{"compound": "Al2NP", "space_group": "R-3m", "system": "C substituting for N, 25% C", "method": "WC", "DOS within ~0.4 eV of EF [states/eV per atom]": 0.184}
{"compound": "W2S3Se", "space_group": "Pmm2", "system": "neutral S-on-Se antisite, 24-atom cell", "method": "PBE+D3(BJ)", "average outward breathing displacement of the defect's nearest neighbours [Å]": -0.022, "largest displacement of a host atom [Å]": 0.023}
{"compound": "SSe2TeZr2", "space_group": "No. 156", "system": "P_Se defect (site 4 of 4), 1 of 12 replaced", "method": "vdW-DF-cx", "remark": "doubtful", "DOS within ~0.4 eV of EF [states/eV per atom]": 0.465}
{"compound": "Br3CdCs", "space_group": "No. 194", "system": "(10-10)-oriented surface, 13.7 Å slab", "method": "GGA-PBE", "mean nearest-neighbor separation [Å]": 3.005, "geometric slab thickness excluding atomic radii [Å]": 11.32, "smallest interatomic separation [Å]": 2.785}
{"compound": "HfO2", "space_group": "Pca21", "system": "(100) surface, 7.9 Å film", "method": "rev-vdW-DF2", "valence band maximum below the vacuum level [eV]": 7.31}
{"compound": "4H-GaSe", "measured": "a = 3.755, c = 31.99 Å (hexagonal, c = 32.0 A polytype)", "method": "PBE+D3(BJ)", "a-axis lattice constant [Å]": 3.779, "cell length c [Å]": 31.86}
{"compound": "ordered In0.4Ga0.6As", "space_group": "No. 5", "system": "(100)-oriented surface, 9.2 Å slab", "measured": "In0.4Ga0.6As (alloy, F-43m): band gap 0.9 eV (polycrystal, direct, n-type, extrapolated to 0 K, optical absorption)", "method": "GGA-PBEsol", "computed energy gap [eV]": 0.68}
{"compound": "marcasite-type OsP2", "system": "(010)-oriented surface, 8.8 Å slab", "method": "LAK", "electron affinity [eV]": 5.08}
{"compound": "In2Ga2AlAs5", "space_group": "R3m", "system": "(11-20) surface, 6.3 Å film", "method": "GGA-PBE", "electron affinity [eV]": 4.60}
{"compound": "GaAl2Sb3", "space_group": "P3m1", "system": "(11-20) surface, 8.8 Å film", "method": "HSE06@PBE", "computed direct band gap [eV]": 1.689}
{"compound": "Ge2P2Te", "space_group": "No. 164", "system": "ultrathin sheet, 3L", "method": "PBE+D3(BJ)", "workfunction [eV]": 5.04}
{"compound": "rock-salt InN", "space_group": "Fm-3m", "measured": "InN (P63mc): volume 15.39 Å³/atom (diffraction)", "method": "DFT-LDA", "average volume per atom [Å³/atom]": 12.4}
{"compound": "α′-Ga2S3", "space_group": "No. 9", "system": "Br_S defect (site 3 of 3), 1 of 18 replaced", "method": "MACE-MPA-0 (machine-learned potential)", "substitution energy E_sub [eV]": -0.31}
{"compound": "AlAs3In4Sb2", "space_group": "No. 8", "method": "PET-MAD-S 1.6 (machine-learned potential)", "Hill shear modulus [GPa]": 25.43, "Hill Young's modulus EH [GPa]": 65.60, "maximum zone-centre phonon frequency ω_max of the modelled cell [cm⁻¹]": 334.1, "alloy formation enthalpy from the Cm parent compounds In5As3Sb2 and Al5As3Sb2 [meV/atom]": 5.334, "polycrystalline Poisson's ratio ν (Hill average)": 0.290, "empirically predicted hardness HV [GPa]": 3.840}
{"compound": "Ti4FeCo5Ga2", "space_group": "Amm2", "method": "GGA-PBEsol", "remark": "doubtful: it includes the strain energy of another functional's geometry", "alloy formation enthalpy from the P63/mmc parent compounds Ti2Fe3Ga and Ti2Co3Ga [meV/atom]": 9.145}
{"compound": "GaInO4Zn", "space_group": "No. 160", "system": "(11-20)-oriented surface, 4.9 Å slab", "method": "r2SCAN meta-GGA", "remark": "doubtful: the cells may differ in a second way, such as a distortion that only some of them made, so their differences needn't come from the stated change", "specific surface energy [J m⁻²]": 1.35}
{"compound": "Mg6Al3BS12", "space_group": "Pm", "method": "PET-MAD-S 1.6 (machine-learned potential)", "E_form [eV per atom]": -1.41}
{"compound": "B2Hf", "space_group": "No. 164", "method": "GGA-PBEsol", "DOS within ~0.4 eV of EF [states/eV per atom]": 0.083}
{"compound": "ZrTiSi2", "space_group": "Pmc21", "system": "(010) surface, 5.1 Å film", "method": "GGA-PBEsol", "DOS within ~0.2 eV of EF [states/eV per atom]": 1.182}
{"compound": "Mo2O8Zr", "space_group": "No. 164", "system": "ultrathin sheet, thickness 1 layer", "method": "r2SCAN+D3(BJ)", "CBM effective mass [m_0]": 0.66}
{"compound": "S2SnTa", "space_group": "No. 194", "system": "neutral O_i defect, 32-atom supercell, elemental reference states", "method": "GGA-PBEsol", "ΔEf [eV]": -1.92}
{"compound": "rock-salt ZnO", "space_group": "Fm-3m", "system": "(110) surface, 6.0 Å film", "measured": "bulk ZnO (adamantine, P63mc): band gap 3.3 eV (300 K)", "method": "PBEsol+D3(BJ)", "remark": "doubtful: the gap is so narrow that the bands may be crossed or inverted", "computed energy gap [eV]": 0.02}
{"compound": "galena (PbS)", "space_group": "Fm-3m", "measured": "bulk modulus 52.9 GPa", "method": "GGA-PBE", "bulk modulus K [GPa]": 52}
{"compound": "BCo2", "space_group": "No. 140", "system": "(101)-oriented surface, 6.4 Å slab", "method": "WC", "magnetic moment [μB/atom]": 0.71}